{"formula": "triclinic GdHf6NbO16 (gadolinium hafnium niobium oxide)", "sg": "P1", "xc": "r2SCAN", "density [g/cm^3]": 9.26, "formation energy with respect to competing phases [meV per atom]": 43, "E_coh per atom [eV/atom]": 7.58}
{"formula": "orthorhombic Sr2BeAs2 (strontium beryllium arsenide)", "sg": "Pmmn", "xc": "r2SCAN", "r2SCAN electronic dielectric constant": 8.51}
{"formula": "K3GaSb2", "sg": "Ibam", "xc": "the study of doping limits (r2SCAN+rVV10, against HSE06's band edges)", "n-type dopability limit below the conduction-band minimum (CBM) [eV]": 0.09}
{"formula": "trigonal HfSi2N4", "sg": "P-3m1", "xc": "r2SCAN", "net magnetic moment μ [Bohr magnetons per atom]": 0.0}
{"formula": "monoclinic Ni-Rh-Bi compound NiRhBi4", "sg": "P2/m", "xc": "r2SCAN+rVV10", "mean atomic volume [Å³/atom]": 24}
{"formula": "orthorhombic VCoAs (vanadium cobalt arsenide)", "sg": "Pnma", "xc": "r2SCAN", "bulk modulus K [GPa]": 172}
{"formula": "orthorhombic BaAu2SnSe4 (barium gold tin selenide)", "sg": "I222", "xc": "HSE06", "theoretical band gap [eV]": 1.4}
{"formula": "monoclinic Rb4Sr2ZrNbO7N", "sg": "Pc", "case": "site: Sr1", "xc": "an estimate of Ce³⁺'s light (PBEsol ΔSCF and a learned potential's force constants)", "estimated Stokes shift of the Ce³⁺ emission [eV]": 0.31, "predicted full width at half maximum of each of the two Ce³⁺ emission sub-bands at room temperature [meV]": 231}
{"formula": "monoclinic Pb15ZnS32 (lead zinc sulfide)", "sg": "C2", "case": "(112)-oriented surface", "xc": "r2SCAN", "surface formation energy [J m-2]": 0.2}
{"formula": "orthorhombic HgCd2F6 (mercury cadmium fluoride)", "sg": "Immm", "xc": "r2SCAN+rVV10", "net magnetic moment μ [Bohr magnetons per atom]": 0.0}
{"formula": "orthorhombic Sc2SiSb", "sg": "Cmcm", "case": "(010)-oriented surface", "xc": "PBEsol", "workfunction [eV]": 4.5}
{"formula": "monoclinic Cu2Hg2CdBe3Al2Te10", "sg": "C2", "xc": "r2SCAN+rVV10", "formation energy per atom [eV/atom]": -0.4}
{"formula": "rhombohedral Ti2Ge2N", "sg": "R-3m", "xc": "r2SCAN", "mean atomic volume [Å³/atom]": 14}
{"formula": "rhombohedral Sr3Bi2Se6 (strontium bismuth selenide)", "sg": "R-3m", "case": "Mg_Bi", "xc": "the study of a defect (r2SCAN+rVV10, against HSE06's band edges)", "defect formation energy E_f (EF at midgap, most favorable chemical potentials) [eV]": 0.52}
{"formula": "hexagonal Co-Ir compound CoIr2", "sg": "P63/mmc", "case": "(0001)-oriented surface", "xc": "LDA", "surface formation energy [J m-2]": 2.4}
{"formula": "rhombohedral KNbO3", "xc": "HSE06", "theoretical band gap [eV]": 3.7}
{"formula": "tetragonal Ca4SiTe2", "sg": "I-42d", "xc": "r2SCAN", "density [g/cm^3]": 3.61, "formation energy with respect to competing phases [meV per atom]": 58, "E_coh per atom [eV/atom]": 3.78}
{"formula": "cubic Ni-Sn compound NiSn2", "sg": "Fm-3m", "xc": "r2SCAN", "formation energy per atom [eV/atom]": -0.1}
{"formula": "Zn4In", "sg": "Cmcm", "case": "(111) surface", "xc": "r2SCAN", "surface formation energy [J m-2]": 0.5}
{"formula": "tetragonal Sc-Pt-Sn compound Sc4Pt3Sn", "sg": "P4/mmm", "case": "(100)-oriented surface", "xc": "RPBE", "ΔE_ads of undissociated N2 at the RPBE level [eV]": -0.26}
{"formula": "CsLiMg6(BF4)14", "sg": "P-3", "xc": "r2SCAN", "dominant facet family's share of the equilibrium crystal shape (ECS) area [%]": 72, "degree of elongation of the equilibrium particle shape": 1}
{"formula": "CaLaAlSi", "sg": "Amm2", "xc": "r2SCAN", "average energy of a set of vacancies [eV]": 1.91}
{"formula": "Ag2GeO3", "sg": "Cmc21", "xc": "r2SCAN+rVV10", "mean atomic volume [Å³/atom]": 14}
{"formula": "orthorhombic Cs2MgO2 (cesium magnesium oxide)", "sg": "Ibam", "case": "(110)-oriented surface", "xc": "r2SCAN", "IE (semilocal DFT) [eV]": 1.60, "semilocal electron affinity χ = E_vac − EC [eV]": -0.96}